DFT results

| Formula | Symmetry | System | experimental value | Method | Remark | Result |
|---|---|---|---|---|---|---|
| rhombohedral InGa₂AlO₆ | R3, rhombohedral | uniaxial strain ε = -2% along [112̄0] | - | MACE-MPA-0+D3(BJ) (machine-learned potential) | - | volume 10 Å³/atom |
| GeSiO4 | Cmmm | -1% biaxial strain in the (100) plane | - | HSE06@PBE | - | calculated band gap 4.9 eV |
| R8 Sn | R3̄, rhombohedral | at 2.5 gigapascals | Sn (I41/amd) at ambient pressure: volume 27.06 Å³/atom (298 K, diffraction) | PET-OMat-S (machine-learned potential) | - | volume 30 Å³/atom |
| trigonal ZnSiN₂ | P3m1, trigonal | +3% biaxial (112̄0) strain at constant perpendicular cell length | - | PET-MAD-S 1.6 (machine-learned potential) | - | lowest optical phonon at the zone centre (negative if imaginary) 179.1 cm⁻¹ |
| hexagonal ZrTaN₂ | P6̄m2, hexagonal | - | - | PET-MAD-S 1.6 (machine-learned potential) | - | volume 11 Å³/atom |
| tetragonal GeSi₃ | P4̄m2, tetragonal | - | - | GFN1-xTB (tight binding) | - | lowest optical phonon at the zone centre (negative if imaginary) 100.4 cm⁻¹ |
| akimotoite (MgSiO₃) | R3̄, rhombohedral | -1.5% biaxial strain parallel to (0001) | - | PET-OMat-S (machine-learned potential) | - | energy relative to the unstrained cell 6.870 meV/atom; mean in-plane stress, positive in tension -8.262 GPa |
| tetragonal Dy₂V₁₀Fe₃ | P4/mbm, tetragonal | - | - | GGA-PBE | 4f levels left out | calculated gap between filled and empty bands at the mesh's k-points, which can be wider than the band gap (0 if under 0.1 eV) 0.00 eV |